Calculated properties

Formula; Space group; Case; Theory; Remark; Result; measured
Fe2Pt; P-3m1, No. 164; at p = 5 GPa; DFT-PBEsol; -; change in volume -2.230 %; -
PtPd3Ni4; I4/mmm, No. 139; -; SevenNet-l3i5 (machine-learned potential); -; lowest optical phonon at the zone centre (negative if imaginary) 95.87 cm⁻¹; -
mercury(II) sulfide; R3m, No. 160; -; Stillinger-Weber (force field); -; volume 25.1 Å³ per atom; HgS (F-43m): volume 25.05 Å³/atom (diffraction)
KMg4Bi3; P4/mmm, No. 123; -; DFT (LDA); -; mean electron mass 0.05 electron masses; -
Cu2SiSe3; Cmc2_1, No. 36; -; PET-OMAD-S (machine-learned potential); -; energy of formation -0.27 eV per atom; -
Fe3Co3Ni; I4mm, No. 107; (110) biaxial strain, ε = +1.2%; DFT-PBEsol; -; volume 10.8 Å³ per atom; -
CoAl2SO8; Cmmm; +1.6% biaxial strain in the (001) plane; hybrid DFT (HSE06); -; calculated band gap 1.77 eV; -
Hf3Br2Cl4; P3m1, No. 156; (0001) biaxial strain, ε = -0.75%; r²SCAN+D3(BJ); -; mean electron mass 0.58 electron masses; -
Zr3In2Ga; P4/mmm, No. 123; ε_[100] = -1.5%, uniaxial; GAM; -; "density of states within about 0.2 eV of the Fermi level 0.819 states/eV per atom; energy relative to the unstrained cell 2.644 meV/atom; uniaxial stress, positive in tension -2.276 GPa"; -
NaLiGaSbS4; P2/m, No. 10; constrained to the NaLiScSbS4 lattice; vdW-DF-C09; -; calculated smallest direct gap 1.070 eV; -
Ni3Te4; R-3m, No. 166; at p = 20 GPa; DFT (r2SCAN); -; density of states within about 0.2 eV of the Fermi level 0.584 states/eV per atom; -
TlYbSe2; P6_3/mmc, No. 194; constrained to the CsYbSe2 lattice; hybrid DFT (HSE06); -; mean electron mass 0.94 electron masses; -
W2ZrS5Te; Cm, No. 8; -; HLE17; doubtful; hole mass (harmonic mean over directions) 3.269 m_e; -
MgCd4Zn2Te7; Imm2; -1% uniaxial strain along [100]; DFT (r2SCAN); -; mean electron mass 0.11 electron masses; -
C3H12AlN; R3m, No. 160; at p = 3 GPa; optB88-vdW; doubtful; hole mass (harmonic mean over directions) 2.410 m_e; -
ZnSnBi2; P4/mmm, No. 123; -; PET-OMat-S (machine-learned potential); -; lowest optical phonon at the zone centre (negative if imaginary) 27.82 cm⁻¹; -